Calculated properties

r²SCAN, averaged at 300 K run on thallium lutetium oxide TlLuO2 (space group R-3m, rhombohedral) finished: avg. mh* = 0.74 m_e
r²SCAN+D4 run on uranyl oxide (space group Pm-3m, cubic) finished: cell volume per atom = 18 Å³ per atom [experiment: volume 17.82 Å³/atom (diffraction)]
r2SCAN meta-GGA run on Li2B2Se5 (space group Cmcm, orthorhombic) finished: mass density = 3.38 g/cm³, E_hull (compound itself excluded from the hull) = 16 meV/atom, energy of cohesion = 3.73 eV atom⁻¹
r²SCAN+rVV10 run on SrSiS3 (space group Cmce) finished: formation enthalpy = -1.5 eV atom⁻¹
r²SCAN+rVV10 run on potassium tantalum selenide K3TaSe4 (space group Pnma, orthorhombic) finished: formation enthalpy = -1.3 eV atom⁻¹
PBE, for the best-conducting or the mean polarisation run on InSbTe (space group P3m1), wavelength: 532, thickness: 10 finished: lowest plasmon excitation energy (polarization-averaged or polarized along the best-conducting direction) = 5.32 eV
r2SCAN meta-GGA run on Pa2CO2 (space group P-3m1) finished: formation enthalpy = -2.5 eV atom⁻¹
r²SCAN, with a whole hole run on Dy(OH)2Cl (space group P2_1/m, monoclinic) finished: absorption cross-section at the first O K-edge peak with a full core hole = 1.273 Mb, position of the first O K-edge XANES peak (full core hole) = 534.4 eV, O K-edge energy at the first inflection point (full core hole) = 533.9 eV, energy of the strongest O K-edge peak (full core hole) = 537.1 eV
r2SCAN meta-GGA run on Ca3PtAu4 intermetallic (space group P-6, hexagonal) finished: net magnetization = 0.0 μ_B/atom
r2SCAN meta-GGA run on CuAlTeSe (space group Pmm2, orthorhombic), temperature: 300, carriers: holes, doping: 19 finished: AMSET hole mobility along the second-best axis at room temperature = 66 cm² V⁻¹ s⁻¹, POP share of the total hole scattering rate at room temperature (pure crystal) = 92 %, μh (p = 10¹⁹ cm⁻³, 300 K, AMSET) = 75 cm² V⁻¹ s⁻¹, AMSET electrical conductivity at room temperature for a hole concentration of 10¹⁹ cm⁻³ = 120 S/cm, p-type zT_max at room temperature for an assumed κ_lat = 0.41, hole deformation potential Ξh = 2.1 eV
r²SCAN+rVV10 run on Cs2Ba2AsP (space group P4mm) finished: mass density = 4.16 g/cm³, energy of cohesion = 3.03 eV atom⁻¹
r2SCAN meta-GGA run on CsV3O6(SeO3)(TeO3) (space group P6_3, hexagonal) finished: static dielectric constant = 12
r2SCAN meta-GGA run on potassium indium fluoride KInF3 (space group P-1, triclinic) (remark: with a line 98% as strong at 140 cm⁻¹) finished: wavenumber of the most intense Raman band in the 120–400 cm⁻¹ region = 178 cm-1
r2SCAN meta-GGA run on CaGa2SbH2 (space group P1) finished: cell volume per atom = 19 Å³ per atom
Boltzmann equation in PET-MAD, on a structure that the potential relaxed and DFT didn't run on strontium cadmium selenide Sr5Cd2Se7 (space group C2/m, monoclinic), temperature: 300 finished: average lattice thermal conductivity at room temperature from the Boltzmann transport equation with a machine-learned potential = 1.18 W/(m K), maximum directional lattice thermal conductivity κ_lat at room temperature (BTE with MLIP force constants) = 1.36 W/(m K), κL along the lowest-κ direction at room temperature (MLIP, BTE) = 1.00 W/(m K), ratio of maximum to minimum directional lattice thermal conductivity at room temperature from the Boltzmann transport equation with a machine learning interatomic potential = 1.36, isotopically pure mean κL at room temperature (MLIP, BTE) = 1.19 W/(m K), average phonon linewidth-to-frequency ratio at room temperature from the Boltzmann transport equation with a machine-learned interatomic potential = 4.7 %
r2SCAN meta-GGA run on Zr2B2S (space group P-6m2, hexagonal) finished: minimum over directions of the r2SCAN phonon-limited resistivity ρ at room temperature = 13.79 μΩ·cm
r²SCAN+rVV10 run on thorium zirconium iodide ThZrI4 (space group P2_1/m, monoclinic) finished: net magnetization = 0.0 μ_B/atom
r²SCAN+rVV10 run on hafnium chloride Hf2Cl7 (space group C2, monoclinic) finished: cell volume per atom = 30 Å³ per atom
r2SCAN meta-GGA run on Cs2ZrSeCl4 (space group Immm, orthorhombic) finished: cell volume per atom = 39 Å³ per atom
r²SCAN+rVV10 run on La3B2N4 (space group Immm, orthorhombic) finished: net transport spin polarization along the majority-spin direction = 0.0 %, vF (rms) = 5.32 10⁵ m/s, lowest intraband plasma frequency over all polarization directions = 1.85 eV, ρλ = 44.5 10⁻¹⁶ Ω m², ρλ figure of merit along the optimum axis = 32.6 10⁻¹⁶ Ω m², ρ × λ (worst-case axis) = 75.5 10⁻¹⁶ Ω m²
r2SCAN meta-GGA run on sodium scandium sulfide NaScS2 (space group R3m, rhombohedral) finished: high-frequency relative permittivity = 5.47
r²SCAN, from the Fermi surface run on thorium aluminum carbide Th3Al2C4 (space group P2/m, monoclinic) finished: mean plasma energy ħω_p = 2.60 eV
GW (G₀W₀@r²SCAN) run on rubidium zinc vanadium oxide RbZnVO4 (space group P31c, trigonal) finished: computed electronic band gap = 6.4 eV
r2SCAN meta-GGA run on divanadium hydride (space group I4_1/amd, tetragonal) finished: net magnetization = 0.0 μ_B/atom
r2SCAN meta-GGA run on platinum thallium arsenide Pt5TlAs (space group P4/mmm, tetragonal) finished: mass density = 17.78 g/cm³, energy of cohesion = 4.94 eV atom⁻¹, N(EF) = 0.166 per eV per atom
r2SCAN meta-GGA run on sodium palladium hydride Na2PdH2 (space group I4/mmm, tetragonal) finished: mass density = 3.63 g/cm³, E_hull (compound itself excluded from the hull) = -37 meV/atom, energy of cohesion = 2.51 eV atom⁻¹, N(EF) = 0.07 per eV per atom
G₀W₀@r²SCAN run on Ca2PF (space group Pmmn, orthorhombic) finished: lowest direct r2SCAN+G0W0 bandgap = 2.55 eV, lowest direct bandgap relative to the fundamental bandgap (one-shot GW from r2SCAN) = 0.00 eV
r2SCAN meta-GGA run on palladium platinum mercury selenide Pd4PtHgSe (space group P4/mmm, tetragonal) finished: formation enthalpy = -0.2 eV atom⁻¹
the Wannier-Mott model (on r²SCAN's masses and permittivity) run on potassium bismuth oxide KBiO2 (space group C2/c, monoclinic) finished: Wannier exciton Bohr radius aX = 5.8 Å, Eb (Wannier-Mott) = 0.305 eV
r2SCAN meta-GGA run on silver tetrabromomercurate(II) (space group P-42m, tetragonal) finished: cell volume per atom = 32 Å³ per atom
PBE, from the optical spectrum run on B2 CaCd (space group Pm-3m), wavelength: 250, thickness: 10 finished: plasma frequency of the Drude term = 6.03 eV
HSE06 hybrid DFT run on sodium strontium bismuth fluoride NaSrBiF6 (space group P3, trigonal) finished: computed electronic band gap = 6.6 eV